Simulation summary

2H-tungsten(IV) selenide, 3 GPa / PBEsol on HSE06 bands + SOC (remark: doubtful) / spherically averaged electron mobility μn (300 K): 280.4 cm2/V·s / basal-plane electron mobility at 300 K: 270.1 cm2/V·s / electron mobility along the c axis at 300 K: 301.0 cm2/V·s; vs observed: WSe2 (2H, P63/mmc): electron mobility 100 cm²/(V s) (in the basal plane, Hall mobility, n-type); WSe2 (P63/mmc) at ambient pressure: electron mobility 100 cm²/(V s)
Ga2O3 (gallium sesquioxide) (R3m) / PBEsol on HSE06 bands + SOC / spherically averaged electron mobility μn (300 K): 211.2 cm2/V·s / basal-plane electron mobility at 300 K: 220.7 cm2/V·s / electron mobility along the c axis at 300 K: 192.3 cm2/V·s / mean electron mobility in the plane of strain at 300 K: 220.7 cm2/V·s / out-of-plane component of the electron mobility μn under in-plane strain (300 K): 192.3 cm2/V·s; vs observed: Ga2O3 (β, C2/m): electron mobility 172 cm²/(V s) (single crystal, 298 K, Hall mobility, maximum experimental value, n-type), electron mobility 184 cm²/(V s), electron mobility 172 cm²/(V s) (single crystal, 298 K, maximum experimental value)
Ga2TeS (R3m), at 2 GPa / PBEsol on HSE06 bands + SOC / spherically averaged electron mobility μn (300 K): 774.2 cm2/V·s / basal-plane electron mobility at 300 K: 636.9 cm2/V·s / electron mobility along the c axis at 300 K: 1049 cm2/V·s / p-type carrier mobility at 300 K (orientational average): 138.4 cm2/V·s / hole mobility perpendicular to the c axis at 300 K: 172.5 cm2/V·s / mobility of holes in the c direction at 300 K: 70.10 cm2/V·s
3R-molybdenum(IV) telluride / PBEsol on HSE06 bands + SOC (remark: doubtful) / spherically averaged electron mobility μn (300 K): 89.24 cm2/V·s / basal-plane electron mobility at 300 K: 83.51 cm2/V·s / electron mobility along the c axis at 300 K: 100.7 cm2/V·s / mobility of holes in the c direction at 300 K: 23.05 cm2/V·s
NaGeP (P3m1) / PBEsol on HSE06 bands + SOC / spherically averaged electron mobility μn (300 K): 227.4 cm2/V·s / basal-plane electron mobility at 300 K: 268.2 cm2/V·s / electron mobility along the c axis at 300 K: 145.8 cm2/V·s / p-type carrier mobility at 300 K (orientational average): 29.28 cm2/V·s / hole mobility perpendicular to the c axis at 300 K: 4.954 cm2/V·s / mobility of holes in the c direction at 300 K: 77.93 cm2/V·s
GeSi2 (I-4m2) / PBEsol on HSE06 bands + SOC / spherically averaged electron mobility μn (300 K): 1202 cm2/V·s / electron mobility along the c axis at 300 K: 723.7 cm2/V·s / electron mobility along the stress direction at 300 K: 723.7 cm2/V·s / p-type carrier mobility at 300 K (orientational average): 1240 cm2/V·s / hole mobility perpendicular to the c axis at 300 K: 1243 cm2/V·s / mobility of holes in the c direction at 300 K: 1233 cm2/V·s
ZnAlSbTe (R3m) / PBEsol on HSE06 bands + SOC / spherically averaged electron mobility μn (300 K): 1334 cm2/V·s / basal-plane electron mobility at 300 K: 1330 cm2/V·s / electron mobility along the c axis at 300 K: 1341 cm2/V·s / p-type carrier mobility at 300 K (orientational average): 292.4 cm2/V·s / hole mobility perpendicular to the c axis at 300 K: 366.1 cm2/V·s / mobility of holes in the c direction at 300 K: 145.0 cm2/V·s
B3As2Sb (I-4m2), ε_biax = +2% in the (001) plane / PBEsol on HSE06 bands + SOC / spherically averaged electron mobility μn (300 K): 1473 cm2/V·s / mean electron mobility in the plane of strain at 300 K: 2076 cm2/V·s / out-of-plane component of the electron mobility μn under in-plane strain (300 K): 265.5 cm2/V·s / p-type carrier mobility at 300 K (orientational average): 3940 cm2/V·s / ⟨μh⟩ in the strained plane (300 K): 3834 cm2/V·s / hole mobility perpendicular to the strained plane at 300 K: 4152 cm2/V·s
1T-hafnium(IV) sulfide / PBEsol on HSE06 bands + SOC / spherically averaged electron mobility μn (300 K): 28.88 cm2/V·s / basal-plane electron mobility at 300 K: 37.16 cm2/V·s / electron mobility along the c axis at 300 K: 12.33 cm2/V·s / electron mobility along the stress direction at 300 K: 37.16 cm2/V·s / mean electron mobility transverse to the applied stress at 300 K: 24.74 cm2/V·s / p-type carrier mobility at 300 K (orientational average): 22.22 cm2/V·s
GaBNP (P3m1), 4 GPa / PBEsol on HSE06 bands + SOC / spherically averaged electron mobility μn (300 K): 1088 cm2/V·s / basal-plane electron mobility at 300 K: 944.1 cm2/V·s / electron mobility along the c axis at 300 K: 1375 cm2/V·s / p-type carrier mobility at 300 K (orientational average): 228.5 cm2/V·s / hole mobility perpendicular to the c axis at 300 K: 299.0 cm2/V·s / mobility of holes in the c direction at 300 K: 87.49 cm2/V·s
ZnMgO2 (P3m1) / PBEsol on HSE06 bands + SOC / spherically averaged electron mobility μn (300 K): 200.7 cm2/V·s / basal-plane electron mobility at 300 K: 225.1 cm2/V·s / electron mobility along the c axis at 300 K: 151.9 cm2/V·s / electron mobility along the stress direction at 300 K: 151.9 cm2/V·s / mean electron mobility transverse to the applied stress at 300 K: 225.1 cm2/V·s
pseudocubic Si3P4 (P-43m), ε_biax = -1.5% in the (110) plane / PBEsol on HSE06 bands + SOC (remark: doubtful) / spherically averaged electron mobility μn (300 K): 335.5 cm2/V·s / mean electron mobility in the plane of strain at 300 K: 195.9 cm2/V·s
LiTaN2 (I-42d) / PBEsol on HSE06 bands + SOC / spherically averaged electron mobility μn (300 K): 394.7 cm2/V·s / basal-plane electron mobility at 300 K: 355.7 cm2/V·s / electron mobility along the c axis at 300 K: 472.8 cm2/V·s / p-type carrier mobility at 300 K (orientational average): 23.63 cm2/V·s / hole mobility perpendicular to the c axis at 300 K: 21.17 cm2/V·s / mobility of holes in the c direction at 300 K: 28.54 cm2/V·s
rutile tin(IV) oxide, [001], [110] shear strain component = +1.5% / PBEsol on HSE06 bands + SOC / spherically averaged electron mobility μn (300 K): 376.8 cm2/V·s; vs observed: unstrained SnO2 (cassiterite, P42/mnm): electron mobility 255 cm²/(V s) (lattice mobility)
Ga2Ru (Fddd) / PBEsol on HSE06 bands + SOC / spherically averaged electron mobility μn (300 K): 13.65 cm2/V·s / p-type carrier mobility at 300 K (orientational average): 692.5 cm2/V·s; vs observed: hole mobility 129 cm²/(V s) (polycrystal, 95% dense, 1.1e+18 carriers per cm³, 300 K, Hall mobility, Hall effect)
Li6AsSb (P-6m2) / PBEsol on HSE06 bands + SOC / spherically averaged electron mobility μn (300 K): 222.5 cm2/V·s / basal-plane electron mobility at 300 K: 209.2 cm2/V·s / electron mobility along the c axis at 300 K: 249.0 cm2/V·s / p-type carrier mobility at 300 K (orientational average): 105.8 cm2/V·s / hole mobility perpendicular to the c axis at 300 K: 149.0 cm2/V·s / mobility of holes in the c direction at 300 K: 19.46 cm2/V·s